Computed values

With PBEsol, we obtain for the (010) surface of In3P2Sb in Imm2 (19.4 Å film) a calculated smallest direct gap of 0.344 eV.
Calculations on a two-dimensional (2D) nanosheet of 14H-CdI₂ (N = 3 layers) with HSE06@PBE yield a calculated smallest direct gap of 3.362 eV. In experiments on CdI2 (P63mc), the smallest direct gap is 3.8 eV (at an unstated temperature, by optical reflectivity, on a single crystal).
With HSE06@PBE, we obtain for zinc-blende SnC in F-43m a calculated smallest direct gap of 1.468 eV.
With r2SCAN, we obtain for AsGa₃P₂ in Imm2 a calculated smallest direct gap of 1.875 eV.
With LDA, we obtain for a two-dimensional (2D) nanosheet of Ga₂SeTe in R3m (1 ML) a calculated smallest direct gap of 1.183 eV. Measurements on GaTe0.5Se0.5 (alloy, monoclinic, C2/m) find a band gap of 1.8 eV (nanostructure, photoluminescence).
Calculations on S₃Sb₂ in R3̄m with HSE06 yield a calculated smallest direct gap of 0.555 eV. Experiment gives S3Sb2 (Pnma) a smallest direct gap of 1.72 eV (single crystal, direct, optical absorption).
With LDA, we obtain for the (001) face of alpha-cristobalite GeO₂ in P4₁2₁2 (9.1 Å thick layer) a calculated smallest direct gap of 2.411 eV. As measured, bulk GeO2 (rutile, P42/mnm) has a band gap of 4.68 eV.
Calculations on a two-dimensional (2D) nanosheet of 3R-Cl₂Zr (1 ML) with LDA yield a calculated smallest direct gap of 1.669 eV.
With PBEsol, we obtain for the (001) face of N₅Ta₃ in Cmcm (15.4 Å thick layer) a calculated smallest direct gap of 1.322 eV.
Calculations on TiGe2O6 in C2 with HSE06 yield a calculated smallest direct gap of 5.955 eV.
With HSE06@PBE, we obtain for Al₂AsGaP₂ in Imm2 a calculated smallest direct gap of 2.328 eV.
With PBEsol, we obtain for CaIn₂P₂ in P6₃/mmc a calculated smallest direct gap of 0.612 eV.
With HSE06@PBE, we obtain for a two-dimensional (2D) nanosheet of HLiO in P4/nmm (N = 3 layers) a calculated smallest direct gap of 5.529 eV.
With LDA, we obtain for a two-dimensional (2D) nanosheet of Hf₂S₆Ti in C2/m (1 ML) a calculated smallest direct gap of 0.527 eV.
Calculations on a two-dimensional (2D) nanosheet of BiS₃Sb in P2₁/m (1 ML) with r²SCAN+D3(BJ)-ATM yield a calculated smallest direct gap of 1.619 eV.
With PBEsol+D3(BJ), we obtain for a two-dimensional (2D) nanosheet of OSb₂Te₂ in C2/m (1 ML) a calculated smallest direct gap of 1.032 eV.
With vdW-DF-C09, we obtain for the (111) face of cuprite-type Ag₂O (10.7 Å thick layer) a calculated smallest direct gap of 0.452 eV. When bulk Ag2O (Pn-3m) is measured, the band gap is 1.2 eV (300 K).
Calculations on the (11-20) surface of GaAl3O6 in R-3 (4.8 Å film) with PBE0@PBE yield a calculated smallest direct gap of 5.521 eV. As measured, GaAl3O6 (alloy, R-3c) has a band gap of 7.88 eV (film, XPS energy-loss onset).
Calculations on the (101̄0) face of GaN₂Sc in R3̄m (3.6 Å thick layer) with PBEsol yield a calculated smallest direct gap of 1.152 eV.
Calculations on a two-dimensional (2D) nanosheet of α-OSn in P4/nmm (1 ML) with LDA yield a calculated smallest direct gap of 3.174 eV. Experimentally, bulk OSn (P4/nmm) has a smallest direct gap of 2.27 eV.
Calculations on the (11-20) surface of Al2PAs in P3m1 (5.9 Å film) with PBE yield a calculated smallest direct gap of 1.400 eV.
Calculations on the (112̄0) face of GaInPSb in P3m1 (6.4 Å thick layer) with PBE yield a calculated smallest direct gap of 0.701 eV.
Calculations on the (100) face of AlGaN₂ in Pmn2₁ (9.4 Å thick layer) with LDA yield a calculated smallest direct gap of 2.446 eV.
With HSE06@PBE, we obtain for the (010) surface of YIn2GaN4 in Cm (5.4 Å film) a calculated smallest direct gap of 1.507 eV.